{"formula": "TaSe2", "sg": "R3m", "case": "at 6 GPa", "xc": "vdW-DF-C09", "cell volume per atom [A^3/atom]": 19.8, "experiment": "TaSe2 (P63/mmc) at ambient pressure: volume 21.75 Å³/atom (diffraction)"}
{"formula": "4H-SiC", "case": "+1.5% shear strain between [1-100] and [11-20]", "xc": "r²SCAN", "mh* (harmonic average over directions) [m₀]": 0.698, "energy relative to the unstrained structure [meV per atom]": 1.519, "σ_shear [GPa]": 3.143, "experiment": "unstrained SiC (4H, P63mc): hole mass 1 m_e (density-of-states)"}
{"formula": "ZnGaAlS4", "sg": "I-4", "case": "-1.2% biaxial strain in the (001) plane", "xc": "MACE-MPA-0 (machine-learned potential)", "cell volume per atom [A^3/atom]": 21.4}
{"formula": "Hf2GaC", "sg": "R3m", "case": "at 4 GPa", "xc": "r²SCAN", "remark": "doubtful: the average over energy may be far from the value at the Fermi level itself, and can even change the other way", "density of states N(E) averaged over approximately EF ± 0.2 eV [states/eV per atom]": 0.243}
{"formula": "MgCl2", "case": "2D sheet, +0.5% biaxial strain in its plane", "xc": "HSE12s", "lowest ω_opt(Γ) (< 0 if imaginary) [cm^-1]": 156.5}
{"formula": "Y5N", "sg": "R-3m", "case": "-2.25% uniaxial strain along [1-100], other dimensions held", "xc": "GGA-PBEsol", "density of states N(E) averaged over approximately EF ± 0.2 eV [states/eV per atom]": 1.010, "energy relative to the unstrained structure [meV per atom]": 4.727, "σ (uniaxial, tension positive) [GPa]": -2.700}
{"formula": "CrBrI2", "sg": "#38", "xc": "rVV10", "remark": "not the ground state; without LO-TO splitting", "highest phonon wavenumber at q = 0 (without LO–TO splitting) [cm^-1]": 283}
{"formula": "TaLaMg2O6", "sg": "#148", "case": "+2% uniaxial strain along [11-20]", "xc": "r²SCAN", "remark": "doubtful", "mh* (harmonic average over directions) [m₀]": 2.640}
{"formula": "C10H10F6IN2P", "sg": "#12", "case": "-1.5% biaxial strain in the (100) plane", "xc": "r2SCAN+D3(BJ)", "remark": "doubtful", "mh* (harmonic average over directions) [m₀]": 1.708}
{"formula": "CoMgLi2N2", "sg": "#160", "xc": "r²SCAN", "remark": "not the ground state", "maximum local spin moment [Bohr magnetons]": 2.455}
{"formula": "Co5Ni3", "sg": "Cmmm", "case": "+1.5% uniaxial strain along [100]", "xc": "GGA-PBEsol", "calculated band gap [eV]": 0.00}
{"formula": "ZnHgCd2Se4", "sg": "#38", "xc": "r2SCAN0", "calculated band gap [eV]": 1.98}
{"formula": "Al3OsHf2", "sg": "#194", "xc": "GGA-PBEsol", "calculated band gap [eV]": 0.00}
{"formula": "ScCd2CuTe4", "sg": "#121", "xc": "HSE", "compression modulus [GPa]": 42}
{"formula": "Fe5Al6", "sg": "Immm", "case": "+1% biaxial strain in the (010) plane, other dimensions held", "xc": "r²SCAN", "net spin moment [μB per atom]": 0.71}
{"formula": "Fe4PdCo2", "sg": "#107", "case": "-0.8% biaxial strain in the (110) plane", "xc": "GGA-PBEsol", "cell volume per atom [A^3/atom]": 11.5}